[r2SCAN] IrTiZr (Pnma, #62), (010) slab: work function = 4.05 eV
[r2SCAN] AgLaO2 (R-3m, #166): density = 5.95 g/cm³, energy above competing phases = 23 meV/atom, cohesive energy = 5.49 eV/atom
[r2SCAN+rVV10] CuRhZr2 (P21/m, #11): formation energy = -0.52 eV per atom
[r2SCAN] β-Mo2HfO8 (C2/c, #15): depth of the self-trapped hole's level = 1.75 eV, hole self-trapping energy = 0.56 eV
[HSE06 with spin-orbit coupling] ZrSi2O6 (C2/c, #15): excess of the least direct gap over the band gap by HSE06 with spin-orbit coupling = 0.09 eV, narrowing of HSE06's band gap by spin-orbit coupling = 0.00 eV
[r2SCAN+rVV10] SnCdCu2TeSe3 (Cm, #8), V_Cu^{0} defect, Cu-rich: formation energy = 0.37 eV
[r2SCAN] monoclinic NaSbS2 (C2/c), (110) surface: surface energy = 0.23 J/m²
[r2SCAN] Sn3SrSe4 (Pm, #6): electronic permittivity by r2SCAN = 13.34
[r2SCAN] Li5Hg6Ga (Cmmm): formation energy = -0.31 eV per atom
[r2SCAN] Ag2GeTe2S (Cmc21, #36): formation energy = -0.12 eV per atom
[HSE06] WHg2O4 (C2/c, #15): volume = 16.8 Å³ per atom
[derived from HSE06, and from the study of self-trapping (r2SCAN, with the carrier's self-interaction removed), with any spin-orbit correction] NaSCN (Pnma, #62): theoretical band gap, with any spin-orbit shift, less the depth of the self-trapped hole's level = 3.66 eV
[r2SCAN+rVV10] Cd2SrAs2 (P-3m1, #164): shear modulus = 33 GPa, Young's modulus = 82 GPa
[r2SCAN] Y4C5 (Pbam, #55): magnetic moment = 0.00 μB per atom
[r2SCAN+rVV10] Sn24CrGe7Te32 (R3m, #160): largest atomic moment = 3.92 μB, magnetisation = 0.02 T, size of the spin polarisation at Fermi level = 83 %, lead of parallel spins over the best other order = 17 meV per magnetic atom
[r2SCAN] InCa2 (P63/mmc, #194): density = 3.40 g/cm³, energy above competing phases = 26 meV/atom, cohesive energy = 2.63 eV/atom, states at Fermi level = 1.16 per eV per atom
[an optimally tuned hybrid (PBE-based)] ordered Ge0.125Si0.875 (P-43m, #215): tuned share of exact exchange at short range = 20.7 %, spread of the Wannier function that it's tuned on = 2.13 Å²
[r2SCAN] GaBaN (C2/m, #12): density = 5.20 g/cm³, energy above competing phases = 53 meV/atom, cohesive energy = 3.85 eV/atom, states at Fermi level = 0.24 per eV per atom
[r2SCAN] ordered In0.5Ga0.5N (Pmc21, #26): magnetic moment = 0.00 μB per atom
[HSE06] Ga4CdSb4Se (R3m, #160): theoretical band gap = 0.71 eV
[r2SCAN] Mo4N3 (P63/mmc, #194), (10-10) slab: work function = 4.92 eV
[r2SCAN+rVV10] Cr2MnO8 (P-3, #147), (0001) slab: surface energy = 0.16 J/m²
[r2SCAN] CdBeGe2P4 (I-4, #82), (100) slab: semilocal electron affinity = 4.05 eV, semilocal ionisation energy = 5.30 eV
[r2SCAN+rVV10] BaGe4O9 (P321): volume = 13.1 Å³ per atom; vs lab value: BaGe4O9 (P3): volume = 13.17 Å³/atom (diffraction)
[r2SCAN] ZnRh3Mg2 (Cmmm, #65): volume = 14.2 Å³ per atom
[r2SCAN+rVV10, harmonic] pyrite-type ZnSe2 (Pa-3, #205): lowest optical phonon at Γ (negative if imaginary) by r2SCAN = 60 cm⁻¹, highest phonon at Γ without the LO shift by r2SCAN = 275 cm⁻¹, lowest phonon among the waves that double the cell (negative if imaginary) by r2SCAN = 54 cm⁻¹, most imaginary phonon (negative, or 0 if there is none) by r2SCAN = 0 cm⁻¹, top of the phonon spectrum by r2SCAN = 275 cm⁻¹, mean phonon frequency by r2SCAN = 137 cm⁻¹
[r2SCAN, by a search for non-collinear orders] MnNbSi (P-62m, #189): net moment with spins free to turn = 0.00 μB per formula unit
[r2SCAN] Au2Ca (Imma, #74): bulk modulus = 76 GPa
[r2SCAN+rVV10] Ta7NbW4 (Immm), (123) surface: work function = 4.91 eV
[r2SCAN+U+rVV10] NbMn2S6 (C2/m, #12): theoretical band gap = 0.00 eV
[r2SCAN] Ni8Fe (I4/mmm, #139): largest atomic moment = 3.11 μB, magnetisation = 1.05 T, size of the spin polarisation at Fermi level = 58 %, lead of parallel spins over the best other order = 57 meV per magnetic atom
[r2SCAN] Heusler InZrAu2: density = 12.85 g/cm³, energy above competing phases = 26 meV/atom, cohesive energy = 4.24 eV/atom, states at Fermi level = 0.31 per eV per atom